LiCu3O2 (space group R-3m) (at 2.5 GPa) was studied in BLYP, where its hole effective mass m_h* harmonically averaged over directions equals 0.508 m_e.
PdPtSi (space group Pm) was studied in MACE-MPA-0 (machine-learned potential), where its volume equals 14.6 Å³/atom.
In the lab, unstrained NiFe (P4/mmm) shows a volume of 11.49 Å³/atom (diffraction). L10 NiFe ((001)-plane biaxial strain: -1%) was studied in PET-OMat-S (machine-learned potential), where its volume equals 11.1 Å³/atom.
In the lab, unstrained NiS2 (vaesite, Pa-3) shows a band gap of 0.3 eV (300 K, approximate value). Within PBEsol, vaesite (nickel disulfide) ((001)-plane biaxial strain: +2%) is found to have a computed band-gap energy of 0.00 eV.
Sc3In2N5 (space group Immm) was studied in r2SCAN, where its volume equals 11.9 Å³/atom.
Within TPSS, cesium silver antimony chloride double perovskite (space group Fm-3m) ([110]–[001] shear strain: +5.4%) is found to have an electron band mass of 0.36 m_e.
Within revPBE, Ba2CdGeO5 (space group Pmm2) (at 6 GPa) is found to have a volume of 16.6 Å³/atom.
Within WC, ordered W₀.₅Mo₀.₅N (space group P-3m1) ((10-10)-plane biaxial strain: +2.4%) is found to have a volume of 10.3 Å³/atom.
When Fe2AlB2 (Cmmm) is measured, the net moment is 0.48 μB/atom (at 2 K, by magnetometry, on a single crystal). Within SCAN, Fe2AlB2 (space group Cmmm) is found to have a net magnetization of 0.58 μ_B/atom.
Within PBEsol, MnSbO₃ (space group R3m) is found to have a density of electronic states g(E) within roughly 0.2 eV on either side of the Fermi level of 0.141 states/eV per atom, a spin polarization near E_F of 99.87 % and a maximum local spin moment of 3.650 μ_B.
Al₄PAs₂Sb (space group Pmm2) (+0.5% [001] uniaxial strain) was studied in MACE-MPA-0 (machine-learned potential), where its volume equals 24.0 Å³/atom.
Within HSE06, Ga3Al4As7 (space group R3m) (R3m order with 14% unlike pairs) (remark: doubtful: it includes the strain energy of another functional's geometry) is found to have an energy relative to the R3m ordering with 29% unlike pairs of -0.589 meV/atom.
Within PBEsol, Pd₃Pt₄CoSi₈ (space group Pm) (+2.4% [100] uniaxial strain) is found to have a density of electronic states g(E) within roughly 0.4 eV on either side of the Fermi level of 0.255 states/eV per atom, an energy relative to the unstrained structure of 4.612 meV/atom and a uniaxial stress (tension positive) of 4.294 GPa.
Sn₂HfS₃Se₃ (space group Cm) was studied in r2SCAN+rVV10, where its hole effective mass m_h* harmonically averaged over directions equals 0.507 m_e.
CoNiO2 (space group P2/m) (-3% biaxial strain in the (010) plane) was studied in PBE, where its maximum distance from Co to its first-shell neighbors equals 2.105 angstrom and its lattice strain Δd/d_0 of the (010) planes equals 4.057 %.
Within PBEsol, Sc₄NiMgO₈ (space group F-43m) (remark: doubtful) is found to have a net magnetization of 0.14 μ_B/atom.
Within HSE06, a two-dimensional structure of PbSe (lead selenide) (uniaxial strain of +0.5% in the sheet plane, transverse to the shortest primitive vector) is found to have a computed band-gap energy of 1.65 eV.
Within PBE, ordered ZnTe₀.₇₅S₀.₂₅ (space group P-43m) (remark: doubtful) is found to have an electron band mass of 0.11 m_e.
Within HSE06@PBE, W₂ZnMgO₈ (space group P2) (+2.4% [001] uniaxial strain) is found to have a computed lowest direct bandgap of 5.003 eV.
Experimentally, GaP (F-43m) has a volume of 20.24 Å³/atom (diffraction). Within PET-MAD-S 1.6 (machine-learned potential), 2H-gallium phosphide is found to have a volume of 20.2 Å³/atom.
Within PBEsol, MoHfO₅ (space group Pm) ((001)-plane biaxial strain: -1.5%) is found to have a hole effective mass m_h* harmonically averaged over directions of 1.875 m_e, an energy relative to the unstrained structure of 5.485 meV/atom and a ⟨σ_∥⟩ (tension positive) of -4.038 GPa.
Within MACE-MPA-0 (machine-learned potential), TiSiO₄ (titanium orthosilicate) (space group P2) (remark: without LO-TO splitting) is found to have an ω_max(Γ) of 1078 cm^-1.
Within PBEsol, Ta3NbC4 (space group C2/m) is found to have a density of electronic states g(E) within roughly 0.2 eV on either side of the Fermi level of 0.335 states/eV per atom.
MgPb₂SSe₂ (space group Immm) ((010)-plane biaxial strain: +3%, cell clamped out of plane) was studied in PBE0@PBE, where its computed lowest direct bandgap equals 2.139 eV.